At the r2SCAN meta-GGA level, ordered BaMgTe1.5Se0.5 in No. 6 shows a mean nearest-neighbour (NN) distance of tellurium for a coordination number of 3 of 3.037 Å and a mean nearest-neighbour (NN) distance of selenium for a coordination number of 3 of 2.904 Å.

At the rev-vdW-DF2 level, B4AsN3 in No. 215 shows a BN–BAs mixing energy (F-43m endmembers as reference) of 660.5 meV per atom.

At the DFT (PBEsol) level, the calcium copper ruthenium germanide CaCuRuGe2 in No. 119 shows a density of electronic states g(E) within roughly 0.2 eV on either side of the Fermi level of 0.580 states/eV per atom, a shear modulus (VRH average) of 44.40 GPa, a Young's modulus (Voigt–Reuss–Hill average) of 116.2 GPa, a stiffness matrix element C11 of 147.8 GPa, a stiffness matrix element C12 of 60.96 GPa and a stiffness matrix element C13 of 86.20 GPa.

According to r2SCAN meta-GGA, the indium tungsten oxide In6WO12 in No. 148 (-2.4% uniaxial strain along [0001]) has a strain energy of 4.890 meV per atom and a σ_uniaxial (tensile > 0) of -5.375 GPa.

At the HSE12s level, the Al-Ni-Cu compound AlNi2Cu3 in No. 191 (remark: doubtful: the k-mesh, or the interpolation on it, may be too coarse) shows a density of electronic states g(E) within roughly 0.2 eV on either side of the Fermi level of 0.329 states/eV per atom.

At the r2SCAN+SOC level, the Nb-Mo compound NbMo5 in No. 10 shows a theoretical E_gap of 0.0 eV.

At the HSE06 hybrid DFT level, the calcium cadmium silver sulfide CaCdAg4S4 in No. 12 shows a heat of formation of -0.6 eV per atom.

At the DFT (PBEsol) level, the Ba-Pd-Pt-Ag compound BaPd2Pt2Ag in No. 44 shows a lowest optical-branch frequency at the BZ center (negative for an imaginary mode) of 43.54 cm-1.

At the DFT (PBEsol) level, Ca2Pb3O8 in C2/m (at 10 GPa) shows an εs of 11.

At the DFT (PBEsol) level, ordered Sn0.5Ge0.5S0.5Se0.5 in No. 160 (+1.5% biaxial strain in the (0001) plane) shows a strain energy of 2.739 meV per atom and a mean in-plane normal stress in the tension-positive convention of 1.332 GPa.

At the DFT-LDA level, the Mo-Rh-Ir compound Mo2RhIr in No. 47 shows a heat of formation of -0.3 eV per atom.

According to r2SCAN+SOC, the Pd-Zn-Cu-Al compound Pd4ZnCuAl2 in No. 65 has a density of electronic states g(E) within roughly 0.4 eV on either side of the Fermi level of 0.321 states/eV per atom.

According to r2SCAN+rVV10, the Fe-Co-Pt-Ni compound Fe2CoPtNi2 in No. 99 (-2.4% biaxial strain in the (110) plane, other dimensions held) has a net magnetization of 1.6 Bohr magnetons per atom.

At the BLYP level, the Li-Hf-Rh-Pb compound LiHfRhPb in No. 216 shows a theoretical lowest direct bandgap of 0.898 eV.

At the HLE17 level, Hf2TiSiC4 in No. 156 shows an effective mass of electrons of 0.60 m_e.

According to HSE06 hybrid DFT, the Ta-Ti-W compound Ta2TiW3 in No. 65 has a theoretical E_gap of 0.0 eV.

According to DFT (PBEsol), the barium scandium silver selenide BaScAgSe3 in No. 63 has an average volume per atom of 24 Å^3/atom.

At the HSE06 hybrid DFT level, the Sc-La-Ga compound ScLa2Ga3 in No. 123 shows a bulk modulus B of 63 GPa.

At the GW (G0W0 from r2SCAN) level, the scandium aluminum nitride Sc2AlN3 in No. 139 (+2.25% uniaxial strain along [001], other dimensions held) shows a theoretical lowest direct bandgap of 1.622 eV.

At the r2SCAN+D3(BJ) level, NbOClBr2 in No. 5 (-0.8% uniaxial strain along [100]) shows an average volume per atom of 25 Å^3/atom.

At the HSE06 hybrid DFT level, ZrCuPdAl in F-43m (on the lattice of ZrIrPdAl) shows a theoretical E_gap of 0.0 eV.

According to rVV10, orthorhombic germanium(II) sulfide has a theoretical lowest direct bandgap of 1.374 eV. Experiment gives it a smallest direct gap of 1.7 eV (single crystal, 20 K, photoreflectance).

According to DFT (PBEsol), ScAlN2 in R-3m (at 2.5 GPa) (remark: without LO-TO splitting) has a highest phonon wavenumber at q = 0 (without LO–TO splitting) of 690 cm-1.

At the r2SCAN meta-GGA level, rock-salt YSb in Fm-3m shows a bulk modulus B of 64 GPa. When YSb (Fm-3m) is measured, the bulk modulus is 58 GPa.

According to DFT (PBEsol), Cd5HgS4Te2 in No. 1 has a bulk modulus B of 53 GPa.

According to PET-OMat-S (machine-learned potential), In4GaAsSb4 in R3m (at 3 GPa) has a lowest optical-branch frequency at the BZ center (negative for an imaginary mode) of 16.94 cm-1.

According to DFT (PBEsol), MoSi2-type Au2Al (+1.6% uniaxial strain along [110]) (remark: without LO-TO splitting) has a highest phonon wavenumber at q = 0 (without LO–TO splitting) of 209 cm-1.

According to r2SCAN meta-GGA, the zirconium platinum arsenide Zr3Pt4As4 in No. 121 has a reciprocal of the direction-averaged inverse hole effective mass of 0.281 m_e.

According to r2SCAN meta-GGA, GaSi3C3N in No. 6 has a unit cell dimension a of 5.072 Å, a unit cell dimension b of 3.092 Å, a unit cell dimension c of 5.364 Å, a theoretical density of 4.027 g/cm^3, a mean nearest-neighbour distance of 1.860 Å and an angle between the a and c axes of the conventional cell of 90.24 °.

At the r2SCAN meta-GGA level, Ag2LiSbTe4 in No. 121 (remark: doubtful: the gap is so narrow that the bands may be inverted) shows a reciprocal of the direction-averaged inverse hole effective mass of 0.174 m_e.

At the DD-RSH-CAM level, C3S (Ca3SiO5) in No. 215 (on the lattice of Ca3GeO5) shows a theoretical E_gap of 6.5 eV.

According to HSE06 hybrid DFT, CdAlGaSe2Te2 in No. 5 has a theoretical E_gap of 2.3 eV.